DFT results

PET-OMAD-S (machine-learned potential) run on tetragonal Cu₄InAu₃Sn₄ [No. 99] (remark: without LO-TO splitting) finished: highest optical phonon frequency at Γ = 185 cm⁻¹
PET-OMAD-S (machine-learned potential) run on trigonal NaGe₂ [No. 164] (remark: without LO-TO splitting) finished: highest optical phonon frequency at Γ = 244 cm⁻¹
WC run on Al2AsSb [P3m1] (remark: without LO-TO splitting) finished: highest optical phonon frequency at Γ = 356 cm⁻¹
SevenNet-l3i5 (machine-learned potential) run on rhombohedral AgGaSTe [No. 160] (remark: without LO-TO splitting) finished: highest optical phonon frequency at Γ = 211 cm⁻¹
PET-MAD-S 1.6 (machine-learned potential) run on cubic ordered LaSb₀.₂₅P₀.₇₅ [No. 221] (remark: without LO-TO splitting) finished: highest optical phonon frequency at Γ = 184 cm⁻¹
DFT-PBEsol run on wurtzite ZnS [P63mc], -3% uniaxial strain along [11-20] (remark: without LO-TO splitting) finished: highest optical phonon frequency at Γ = 340 cm⁻¹; vs measured: unstrained ZnS (F-43m): highest zone-centre phonon 276.9 cm⁻¹ (inelastic neutron scattering at room temperature)
PBE+D3(BJ) run on 1T-TiSe₂ (remark: without LO-TO splitting) finished: highest optical phonon frequency at Γ = 311 cm⁻¹
DFT-PBEsol run on orthorhombic ordered In₀.₅Al₀.₅P₀.₅As₀.₅ [No. 25] (remark: without LO-TO splitting) finished: highest optical phonon frequency at Γ = 399 cm⁻¹
DFT-PBE run on cubic RuSi₂ [No. 225], lattice fixed to that of CoSi₂ (remark: without LO-TO splitting) finished: highest optical phonon frequency at Γ = 383 cm⁻¹
DFT-PBEsol run on K4HgAs2 [R-3m] (remark: without LO-TO splitting) finished: highest optical phonon frequency at Γ = 229 cm⁻¹
PET-OMAD-S (machine-learned potential) run on tetragonal AuGaBi₂ [No. 123] (remark: without LO-TO splitting) finished: highest optical phonon frequency at Γ = 115 cm⁻¹
rigid-ion Morse (force field) run on orthorhombic ZrSnO₄ [No. 65], under biaxial strain of -1% in the (010) plane (remark: without LO-TO splitting) finished: highest optical phonon frequency at Γ = 918 cm⁻¹
MACE-MPA-0 (machine-learned potential) run on tetragonal ordered CdSe₀.₅Te₀.₅ [No. 123] (remark: without LO-TO splitting) finished: highest optical phonon frequency at Γ = 122 cm⁻¹
SevenNet-l3i5 (machine-learned potential) run on La6ZnAlC2 [P4/mmm] (remark: without LO-TO splitting) finished: highest optical phonon frequency at Γ = 347 cm⁻¹
DFT-r2SCAN run on zinc-blende GaP [No. 216] (remark: without LO-TO splitting) finished: highest optical phonon frequency at Γ = 360 cm⁻¹; vs measured: highest zone-centre phonon 364.8 cm⁻¹ (far-infrared ellipsometry)
DFT-PBEsol run on β-Si₃N₄ [No. 176], relaxed from P63/m (remark: without LO-TO splitting) finished: highest optical phonon frequency at Γ = 1040 cm⁻¹; vs measured: highest zone-centre phonon 1047 cm⁻¹ (Raman)
DFT (LDA) run on tetragonal InAl₂P₃ [No. 119], lattice fixed to that of InAl₂As₃ (remark: without LO-TO splitting) finished: highest optical phonon frequency at Γ = 389 cm⁻¹
vdW-DF-cx run on α-quartz SiO₂ [No. 152] (remark: without LO-TO splitting) finished: highest optical phonon frequency at Γ = 1090 cm⁻¹; vs measured: highest zone-centre phonon 1157 cm⁻¹ (1.5 K, infrared reflectivity fit)
PET-OMat-S (machine-learned potential) run on rhombohedral ordered Si₀.₅Sn₀.₅ [No. 166], +2% biaxial strain in (11-20), no Poisson relaxation (remark: without LO-TO splitting) finished: highest optical phonon frequency at Γ = 411 cm⁻¹
DFT (LDA) run on hexagonal Li₃P [No. 191] (remark: without LO-TO splitting) finished: highest optical phonon frequency at Γ = 564 cm⁻¹
PET-MAD-S 1.6+D3(BJ) (machine-learned potential) run on 1T-SnSSe, under biaxial strain of +1.5% in the (0001) plane (remark: without LO-TO splitting) finished: highest optical phonon frequency at Γ = 314 cm⁻¹
SevenNet-0+D3(BJ) (machine-learned potential) run on trigonal Hf₃S₄Se₂ [No. 164], under biaxial strain of +2% in the (0001) plane (remark: without LO-TO splitting) finished: highest optical phonon frequency at Γ = 327 cm⁻¹
r²SCAN+D3(BJ)-ATM run on cubic CsMgF₃ [No. 221] (remark: without LO-TO splitting) finished: highest optical phonon frequency at Γ = 311 cm⁻¹
SevenNet-l3i5 (machine-learned potential) run on tetragonal SrAu₂As₂ [No. 129] (remark: without LO-TO splitting) finished: highest optical phonon frequency at Γ = 184 cm⁻¹
DFT (LDA) run on GaAlSb2 [P3m1], +1.5% uniaxial strain along [1-100] (remark: without LO-TO splitting) finished: highest optical phonon frequency at Γ = 319 cm⁻¹
PET-OMAD-S (machine-learned potential) run on hexagonal CaAgIn₁₀ [No. 191] (remark: without LO-TO splitting) finished: highest optical phonon frequency at Γ = 201 cm⁻¹
SevenNet-0 (machine-learned potential) run on cubic Li₂AuAs [No. 225] (remark: without LO-TO splitting) finished: highest optical phonon frequency at Γ = 305 cm⁻¹
PBE+D3(BJ) run on hexagonal ordered InSe₀.₅S₀.₅ [No. 186], at p = 1 GPa (remark: without LO-TO splitting) finished: highest optical phonon frequency at Γ = 276 cm⁻¹
PET-OMat-S+D3(BJ) (machine-learned potential) run on HgZnSTe [Pmm2], +0.8% biaxial strain in the (001) plane (remark: without LO-TO splitting) finished: highest optical phonon frequency at Γ = 241 cm⁻¹
PET-OMat-S (machine-learned potential) run on cubic PdRu₃ [No. 221] (remark: without LO-TO splitting) finished: highest optical phonon frequency at Γ = 200 cm⁻¹
PET-OMat-S (machine-learned potential) run on hexagonal Lu₃NTe₃ [No. 189] (remark: without LO-TO splitting) finished: highest optical phonon frequency at Γ = 665 cm⁻¹
DFT-PBE run on rhombohedral YInN₂ [No. 166] (remark: without LO-TO splitting) finished: highest optical phonon frequency at Γ = 528 cm⁻¹